In experiments on CdTe (Fm-3m), the bulk modulus is 68.7 GPa (6-coordinate, high-pressure phase). At the DFT-PBE level, NaCl-type CdTe shows a compression modulus of 48 GPa. At the DFT-PBEsol level, 2H-GeSi (ε_biax = +1% in the (0001) plane) shows a lowest ω_opt(Γ) (< 0 if imaginary) of 65.22 cm-1. Experimentally, unstrained CaCl2 (Pnnm) has a band gap of 10.5 eV (single crystal, XPS and quantum yield). At the HSE06+D3(BJ) level, cubic CaCl2 (space group Fm-3m) (ε_biax = +1% in the (001) plane) shows a calculated minimum direct energy gap of 6.227 eV. At the PBE+D4 level, monoclinic AsGaInN (space group Pm) shows a density of electronic states g(E) within roughly 0.2 eV on either side of the Fermi level of 0.104 states/eV per atom. At the PBE+D3(BJ) level, trigonal Se (space group P3221) (remark: doubtful) shows a total-energy difference E − E_Pm-3m of -101.1 meV per atom. At the DFT (r2SCAN) level, trigonal C6Si5V (space group P3m1) (FM state) shows a density of electronic states g(E) within roughly 0.4 eV on either side of the Fermi level of 0.105 states/eV per atom, a spin polarization near the Fermi level of 72.19 % and a maximum spin magnetic moment on a single atom of 0.777 μB. According to WC, cubic HPd (space group Fm-3m) (ε_biax = +1.6% in the (001) plane) has a density of electronic states g(E) within roughly 0.2 eV on either side of the Fermi level of 0.237 states/eV per atom, a Fermi velocity averaged over the Fermi surface of 7.647 10⁵ m/s, a ΔE vs. the undeformed cell of 1.605 meV per atom and a mean in-plane normal stress in the tension-positive convention of 1.744 GPa. At the DFT (LDA) level, monoclinic Br3Cl3Cs2Sn2 (space group Cm) (lattice parameters set to Cs2Ge2Cl3Br3 values) shows an avg. NN distance rNN of 2.831 angstrom and a mean distance between the tin site and the 6 closest atoms of 2.644 angstrom. In experiments on InP (F-43m) at ambient pressure, the volume is 25.03 Å³/atom (diffraction). According to rSCAN, wurtzite InP (space group P6_3mc) (under 0.5 GPa) has a volume of 25.4 Å³/atom. At the PET-OMat-S+D3(BJ) (machine-learned potential) level, trigonal Al4S2SeTe (space group P3m1) shows a lowest ω_opt(Γ) (< 0 if imaginary) of 15.07 cm-1. According to PET-OMAD-S (machine-learned potential), rhombohedral Al2C3Si2Ta3 (space group R3m) has a G_VRH of 96.25 GPa, a VRH Young's modulus of 244.6 GPa, a stiffness matrix element C11 of 311.2 GPa, a stiffness matrix element C12 of 108.7 GPa, a stiffness matrix element C13 of 107.3 GPa and a stiffness matrix element C33 of 331.7 GPa. At the PET-OMAD-S (machine-learned potential) level, hexagonal BLuRu (space group P-62m) (+2% biaxial strain in (0001), no Poisson relaxation) shows a ΔE vs. the undeformed cell of 12.94 meV per atom and a mean in-plane normal stress in the tension-positive convention of 7.355 GPa. According to DFT (r2SCAN), zinc-blende ZnS (space group F-43m) has a relative energy E_rel vs. the P63mc (form 1) polymorph of -0.70 meV per atom. At the DFT (LDA) level, monoclinic PtSi4Ti2W (space group Pm) (remark: doubtful: it includes the strain energy of another functional's geometry) shows a formation energy from the elements of -0.47 eV/atom. At the DFT-PBE level, orthorhombic Ni2P4Sr (space group Fddd) shows a formation energy from the elements of -0.66 eV/atom. According to GFN1-xTB (tight binding), a sheet of MoSSe (remark: without LO-TO splitting) has a top zone-centre optical mode of 374 cm-1.